Computed values

According to r2SCANh, HfPbCs2Se4 [P2/m] has a computed energy band gap of 1.34 eV.

According to RS-DDH, Au2SrBaS2F2 [P4mm] has a computed energy band gap of 1.36 eV.

At the DFT-LDA level, NiAuS2 [P2/c] shows a computed energy band gap of 0.00 eV.

At the r2SCAN meta-GGA level, Li2Ba2AsBi [Pmma] shows a computed energy band gap of 0.95 eV.

At the r2SCAN+rVV10 level, C4N5Se3 [P-1] shows a computed energy band gap of 0.00 eV.

At the optPBE-vdW level, AlMn2B2 MAB phase [Cmmm] (-1.2% equibiaxial strain in (100)) shows a computed energy band gap of 0.00 eV. As measured, unstrained AlMn2B2 (Cmmm) has a band gap of 0 eV (metallic, no gap).

According to vdW-DF, ReW2SSe5 [Cm] has a computed energy band gap of 0.00 eV.

At the BLYP level, NaBiTi2O6 [Cmm2] (on the lattice of NaBiSn2O6) shows a computed energy band gap of 2.08 eV. Experiment gives unstrained NaBiTi2O6 (alloy, R3c) a band gap of 3.26 eV (diffuse reflectance).